| Compound | Space group | Case | Theory | Calculated Eg (direct) [eV] | experiment |
|---|---|---|---|---|---|
| Li2TaVO6 | R3 | - | DFT-PBEsol | 2.473 | - |
| galena (PbS) | - | - | DFT-PBE | 0.503 | smallest direct gap = 0.41 eV (rocksalt, 300 K) |
| TiSiO4 | P-3m1, trigonal | - | DFT-HSE06 | 4.806 | - |
| AgAuHgSiTe4 | I-4, tetragonal | - | PBEsol0 | 0.867 | - |
| β-tridymite SiO2 | P63/mmc | - | HSE06@PBE | 7.207 | SiO2 (P42/mnm): optical gap = 8.75 eV (single crystal, 290 K, optical absorption threshold) |
| SnGeSi2O8 | C2 | +1% biaxial strain in the (010) plane | PBE0@PBE | 6.120 | - |
| cubic diamond (C) | - | - | vdW-DF2 | 5.674 | smallest direct gap = 7.3 eV (diamond, 298 K) |
| CdZn3Te4 | P-43m, cubic | - | r²SCAN0 | 2.967 | - |